First-principles data

KSr5Ti4TaVN12 (#99) / r²SCAN / average volume per atom: 14.7 Å3/atom
PdSiS3 (C2/m) / rev-vdW-DF2 / average volume per atom: 20.8 Å3/atom
Ag4PtSe3 (#2) / r²SCAN+rVV10 / average volume per atom: 19.5 Å3/atom
L10 NiCu (P4/mmm) / r²SCAN / average volume per atom: 10.9 Å3/atom
Cu5TeS4 (P-3m1) / r²SCAN+rVV10 / average volume per atom: 18.0 Å3/atom
Co7Pt6 (#166) / r²SCAN / average volume per atom: 13.1 Å3/atom
La3Si3Sb (#2) / r²SCAN / average volume per atom: 27.9 Å3/atom
KFeO2 (#9) / r²SCAN+U / average volume per atom: 15.8 Å3/atom; vs measured: KFeO2 (Pbca): volume 15.55 Å³/atom (diffraction)
MnWSiS6 (P-1) / r²SCAN+rVV10 / average volume per atom: 21.9 Å3/atom
La2FeTiSiN3 (#129), spin-restricted / r²SCAN / average volume per atom: 15.5 Å3/atom
MoNiIrSi2 (#11) / r²SCAN / average volume per atom: 13.2 Å3/atom
In2SnTe (#122) / r²SCAN+rVV10 / average volume per atom: 36.0 Å3/atom
TiFe2B4 (#71) / r²SCAN / average volume per atom: 8.3 Å3/atom
ZnScInSe4 (#14) / r²SCAN+rVV10 / average volume per atom: 25.8 Å3/atom
ScRh3O6 (C2/m) / r²SCAN / average volume per atom: 11.4 Å3/atom
Sr3ZrO5 (P1) / r²SCAN / average volume per atom: 16.1 Å3/atom
Fe5AlMo2O12 (#146) / r²SCAN+U / average volume per atom: 10.4 Å3/atom
Ag2TiWO6 (C2/c), no spin / r²SCAN / average volume per atom: 13.3 Å3/atom
antiperovskite Mn3SnN / r²SCAN / average volume per atom: 13.7 Å3/atom
Ba2BiCoO5 (P21/c) / r²SCAN+U / average volume per atom: 16.9 Å3/atom
PrZn3WN5 (#1) / r²SCAN / average volume per atom: 13.7 Å3/atom
AcMn2P2 (#139) / r²SCAN / average volume per atom: 19.6 Å3/atom
PbPuTe2 (#166) / r²SCAN+rVV10 / average volume per atom: 33.7 Å3/atom
ThSe2 (#62) / r²SCAN+rVV10 / average volume per atom: 25.4 Å3/atom; vs measured: volume 25.41 Å³/atom (diffraction)
ordered GaTe0.5S0.5 (#186) / r²SCAN+rVV10 / average volume per atom: 25.9 Å3/atom
Mo5O14Cl2 (#4) / r²SCAN+rVV10 / average volume per atom: 14.8 Å3/atom
MgAuAs (#62) / r²SCAN+rVV10 / average volume per atom: 19.0 Å3/atom
ordered InTe0.5Se2.5 (#164) / r²SCAN+rVV10 / average volume per atom: 26.5 Å3/atom
Ru2B3 (#194) / revTPSS / average volume per atom: 9.2 Å3/atom; vs measured: volume 9.36 Å³/atom (diffraction)
lammerite (Cu3(AsO4)2) / r²SCAN+U / average volume per atom: 11.4 Å3/atom; vs measured: volume 11.37 Å³/atom (diffraction)
FeInHf2O6 (#7) / r²SCAN+U / average volume per atom: 13.4 Å3/atom
MgSc2GaZrN5 (#156) / r²SCAN / average volume per atom: 11.9 Å3/atom